Calculations on intermetallic TaRhAl₂ (#123) with MACE-MPA-0 (machine-learned potential) yield a K0 of 184 GPa.

As measured, TiRu (Pm-3m) has a = 3.067 Å (B2). Calculations on CsCl-type TiRu with DFT-PBEsol yield a mass density of 8.752 g/cc, an average nearest-neighbor distance ⟨dNN⟩ of 2.638 angstrom, an a of 3.046 angstrom and a mean distance between the titanium site and the 8 closest atoms of 2.638 angstrom.

Experimentally, IrSe2 (Pnma) has a volume of 19.35 Å³/atom (diffraction). Calculations on the iridium selenide IrSe₂ (#136) with PET-MAD-S 1.6 (machine-learned potential) yield a mean atomic volume of 20 A^3/atom.

As measured, unstrained ZrB2 (P6/mmm) has a volume of 10.18 Å³/atom (diffraction). Calculations on AlB2-type ZrB₂ (uniaxial strain ∥ [112̄0]: +0.8%) with DFT-PBE yield a mean atomic volume of 10 A^3/atom.

Calculations on cubic Li₃Sb with PBEsol+D3(BJ) yield a CBM effective mass of 0.36 m₀.

Calculations on MgCdSe2 (P3m1) with DFT-PBEsol yield a K0 of 50 GPa.

Calculations on ordered In₀.₅Al₀.₅P (#115) (uniaxial strain ∥ [100]: -1.2%) with DFT-r2SCAN yield a strain-induced change in total energy of 1.220 meV/atom and a uniaxial stress σ (positive in tension) of -1.391 GPa.

With DFT-PBEsol, we obtain for beta-BeO an energy relative to wurtzite of 19.14 meV/atom.